First-principles data

| crystal | symmetry | system | functional | remark | result | lab value |
|---|---|---|---|---|---|---|
| Al₄TeSe₂S | - | 2D form, uniaxial strain of +2% in the sheet plane, transverse to the shortest primitive vector | DFT (PBEsol) | - | harmonic average of the effective mass of holes over crystal directions 0.232 m0; strain energy per atom 2.379 meV per atom; uniaxial stress (tension positive) 1.285 N/m | - |
| AuZn2Ga2 | Ccc2 | - | DFT (PBE) | - | first-shell Zn bond distance (max.) 3.067 Å | - |
| CdGeNAs | P3m1, #156 | at 3 GPa | DFT (PBE) | - | average volume per atom 19 Å^3/atom | - |
| HfZrS4 | P-4m2 | - | DFT (PBE) | - | calculated direct gap Eg,dir 0.916 eV | - |
| β-PtO2 | Pnnm | +2.4% biaxial strain in the (001) plane, other dimensions held | DFT (r2SCAN) | - | strain energy per atom 17.54 meV per atom; mean in-plane stress (negative in compression) 10.74 GPa | - |
| Sn₃TiSe₈ | R3̄m, #166 | - | SevenNet-0 (machine-learned potential) | - | arithmetic mean of the Voigt and Reuss shear moduli 11.20 GPa; Hill-averaged Young's modulus 29.22 GPa; elastic constant C11 43.68 GPa; elastic constant C12 18.11 GPa; elastic constant C13 14.12 GPa; elastic constant C33 44.26 GPa | - |
| B2 AlIr | Pm3̄m, #221 | - | DFT-LDA | - | speed of sound (longitudinal, polycrystalline) 5.340 km s⁻¹; polycrystalline transverse sound velocity 2.702 km s⁻¹; Debye temperature (elastic) 382.5 K | - |
| Mn4Ti2O9F2 | C2/m | - | PBE+U | - | calculated gap between occupied and unoccupied bands at the sampled k-points (may overestimate the band gap, reported as 0 below 0.1 eV) 0.00 eV | - |
| Ni₂PdPtSi₄ | Pm, #6 | - | BLYP | - | calculated band gap 0.0 eV | - |
| 6H-ZnS | P6₃mc, #186 | -3% isotropic strain within the (0001) plane | PBE+D3(BJ)+U | - | CBM effective mass 0.19 m0 | unstrained ZnS (phase not stated): electron mass = 0.28 m_e (at Γ) |
| In2GaAlO6 | R3 | - | SevenNet-0 (machine-learned potential) | without LO-TO splitting | highest phonon wavenumber at q = 0 (without LO–TO splitting) 626 1/cm | - |
| Cd₄ZnAuLi₂ | R3m, #160 | - | DFT (PBEsol) | - | average volume per atom 17 Å^3/atom | - |
| HfRbCsCl₆ | F4̄3m, #216 | - | DFT (r2SCAN) | doubtful | CBM effective mass 2.22 m0 | - |
| ZnCdSe₂ | R3m, #160 | -1% isotropic strain within the (0001) plane | vdW-DF-cx | - | average volume per atom 25 Å^3/atom | - |
| LuSi₂ | P6/mmm, #191 | +1% isotropic strain within the (0001) plane | PBE+D3 | - | average volume per atom 18 Å^3/atom | unstrained LuSi2 (P6/mmm): volume = 16.31 Å³/atom (diffraction) |
| half-Heusler BiPtLu | F4̄3m, #216 | - | DFT (PBE) | - | electronic density of states near the Fermi level (within about 0.2 eV) 0.077 states/eV per atom | - |
| ZrSiO₄ | R3̄m, #166 | - | SevenNet-l3i5+D3(BJ) (machine-learned potential) | - | average volume per atom 23 Å^3/atom | ZrSiO4 (I41/amd): volume = 10.88 Å³/atom (diffraction) |
| Na₆NI₃ | Fm3̄m, #225 | - | DFT (PBEsol) | - | average volume per atom 30 Å^3/atom | - |
| fcc Pt | - | - | DFT (PBE) | - | electronic density of states near the Fermi level (within about 0.2 eV) 1.888 states/eV per atom; Fermi velocity averaged over the Fermi surface 4.041 10⁵ m/s; arithmetic mean of the Voigt and Reuss shear moduli 55.81 GPa; Hill-averaged Young's modulus 155.8 GPa; elastic constant C11 307.9 GPa; elastic constant C12 220.2 GPa | shear modulus = 60.9 GPa (annealed), Young's modulus = 165 GPa (298 K), C11 = 347 GPa (fcc), C12 = 251 GPa (cubic, single crystal, 298 K) |
| SnNi₂Sc₂ | P4/mbm, #127 | - | DFT (PBEsol) | - | electronic density of states near the Fermi level (within about 0.2 eV) 0.705 states/eV per atom | - |
| AlIn₂P₃ | I4̄m2, #119 | - | PET-OMat-S (machine-learned potential) | - | average volume per atom 24 Å^3/atom | - |
| WHfLi₂S₆ | R3, #146 | - | DFT (PBE) | doubtful | CBM effective mass 1.21 m0 | - |
| ScInN₂ | P4̄m2, #115 | - | DFT (PBEsol) | - | static εr 12 | - |
| Be₂HgCdS₄ | P3m1, #156 | uniaxial ε_[0001] = +1.5%, ε⊥ = 0 | DFT (PBEsol) | doubtful | static εr 12 | - |
| Fe₄ZnCaO₈ | R3m, #160 | - | SevenNet-0 (machine-learned potential) | - | average volume per atom 12 Å^3/atom | - |
| Ni₂FeMn | Pmmm, #47 | -2.4% uniaxial deformation along [001] | MEAM (force field) | - | strain energy per atom 4.392 meV per atom; σ (uniaxial, tension positive) -5.250 GPa | - |
| Ga₂PAs | P4̄m2, #115 | under +2.25% shear between [110] and [001] | DFT-LDA | - | strain energy per atom 2.063 meV per atom; shear stress 1.388 GPa | - |
| LaBe | Pm-3m | - | DFT (PBEsol) | without LO-TO splitting | highest phonon wavenumber at q = 0 (without LO–TO splitting) 307 1/cm | - |
| NbZrSi₄ | C2/m, #12 | - | SevenNet-0 (machine-learned potential) | - | bulk modulus K 145 GPa | - |
| Al₁₂As₉SbP₂ | Pm, #6 | -1.2% isotropic strain within the (010) plane | DFT (PBEsol) | - | harmonic average of the effective mass of holes over crystal directions 0.249 m0 | - |
| AlOCl | - | 2D form | WC | - | ΔHf -2.4 eV per atom | - |
| fluoroperovskite CaCsF₃ | - | - | DFT (PBE) | without LO-TO splitting | highest phonon wavenumber at q = 0 (without LO–TO splitting) 326 1/cm | - |